Simulation summary

ordered In₀.₅Al₀.₅N [P3m1], neutral missing nitrogen atom (site 5 of 6), 36-atom supercell | DFT-PBE | mean outward relaxation of the nearest neighbours around the defect: 0.035 Å | maximum host-atom displacement Δr_max: 0.579 Å
ordered In₀.₂Ga₀.₄Al₀.₄As [R3m] | DFT-PBEsol | frequency of the lowest Γ-point optical mode (negative values denote imaginary frequencies): 37.96 cm⁻¹
3R-GaSe | r2SCAN+D3(BJ) | calculated energy band gap: 1.44 eV; vs lab value: band gap = 2.0 eV
CoCu₂ [I4/mmm], (1 0 0) surface, thickness t = 3.7 Å | DFT-PBEsol | average distance from each atom to its closest neighbor: 2.356 Å | slab thickness between the outermost nuclei: 2.422 Å | min. internuclear distance: 2.080 Å
Ta2CrSi6 [C222] | DFT-PBEsol | near-Fermi-level density of states (DOS, window half-width ≈ 0.2 eV): 0.393 states/eV per atom
ordered In₀.₇₅Ga₀.₂₅P [P4̄3m], phosphorus-site tellurium, Te doping level: 6.25% | SCAN | calculated max. energy gap near EF: 0.950 eV | calculated energy gap between occupied and unoccupied states: 0.000 eV; vs lab value: In0.75Ga0.25P (P63mc): band gap = 1.6 eV (nanostructure, 10 K, photoluminescence assigned to band-to-band emission)
GaAl₂PAs₂ [Cm], neutral phosphorus-on-gallium antisite defect, 36-site supercell, all Δμ = 0 relative to the elemental phases | r2SCAN+D4 (remark: doubtful: it includes the strain energy of another functional's geometry) | formation energy E_f: 2.89 eV
ordered Cd₀.₆Hg₀.₄S₀.₆Se₀.₄ [R3m], (112̄0) surface, thickness t = 4.3 Å | r2SCAN+D3(BJ)-ATM | calculated energy band gap: 1.91 eV
GeSi3O8 [Cmmm], Al substituting for Si (site 1 of 2), 1 in 6 | DFT-PBE | calculated max. energy gap near EF: 3.548 eV | calculated energy gap between occupied and unoccupied states: 0.000 eV
Ba₂ZrSnO₆ [P4/mmm], neutral zirconium self-interstitial, 30-atom supercell | DFT-PBEsol | maximum host-atom displacement Δr_max: 1.060 Å
Ga2AlP3 [I-4m2], (100) surface, 7.7 Å film | HSE06@PBE | electron affinity χ: 3.96 eV
O3-type NaRuO₂, (112̄0) surface, thickness t = 4.7 Å | DFT (r2SCAN) | total magnetic moment per atom: 0.25 Bohr magnetons per atom
GaAl₂P₃ [C222], aluminum-site germanium (site 1 of 3), 1 out of 8 | DFT-PBEsol | substitution energy: 1.77 eV
Pd [Fm-3m] | DFT-PBEsol | isotropically averaged Drude plasma energy: 7.470 eV | ρ0λ averaged over transport directions: 4.076 10⁻¹⁶ Ω m²; vs lab value: plasma energy = 6.5 eV (crystalline, Drude range up to 0.16 eV, damping 0.16 eV, optical)
V6OsGe [Pm-3], As substituting for Ge, 1 in 4 | PET-OMAD-S (machine-learned potential) | substitution energy: -0.42 eV
anatase HfO₂ | DFT-PBEsol | formation energy from the elements: -3.65 eV/atom; vs lab value: HfO2 (phase not stated): formation enthalpy = -271 kcal/mol (298 K)
ordered GaAs₀.₂₅P₀.₇₅ [P4̄3m] | DFT-PBE | atomic volume: 21.5 Å³/atom
ordered Al₀.₇₅Ga₀.₂₅Sb₀.₂₅As₀.₇₅ [R3m] | MACE-MPA-0+D3(BJ) (machine-learned potential) | atomic volume: 24.1 Å³/atom
SnSi₂CGe₂ [Cm], tin-site bismuth (next to 2 C), Bi doping level: 25% | DFT (r2SCAN) | unit-cell parameter a: 16.60 Å | b-axis lattice constant: 3.800 Å | lattice constant c: 7.617 Å | mean distance between the dopant and its 2 nearest neighbours: 2.368 Å | ΔV/V (per-atom volumes): 1.600 %
NiFe, (101) film, about 10 Å thick, with Pt for the outermost Fe | DFT (LDA) | near-Fermi-level density of states (DOS, window half-width ≈ 0.2 eV): 0.944 states/eV per atom | spin polarization near the Fermi level: -35.61 % | maximum spin magnetic moment on a single atom: 2.615 μB
2H-WTe2 [P63/mmc] | B3LYP | calculated energy band gap: 1.69 eV; vs lab value: WTe2 (1T', 6-layer polytype): band gap = 0.06 eV (quantum spin Hall monolayer on bilayer graphene/6H-SiC, scanning tunneling spectroscopy)
MgPbO₂ [P4mm] | rev-vdW-DF2 | unit-cell parameter a: 3.996 Å | lattice constant c: 13.50 Å | calculated density: 6.088 g/cc | average distance from each atom to its closest neighbor: 2.146 Å | average layer spacing d_avg: 13.50 Å
tetragonal SrTiO₃ [I4/mcm] | DFT-PBEsol | bulk modulus: 182 GPa; vs lab value: SrTiO3 (cubic perovskite, Pm-3m): bulk modulus = 174.2 GPa (calculated from measured elastic constants)
CrSBr [Pmmn], neutral missing sulfur atom, 36-site supercell, all Δμ = 0 relative to the elemental phases | DFT (LDA) (remark: doubtful: it includes the strain energy of another functional's geometry) | formation energy E_f: 3.44 eV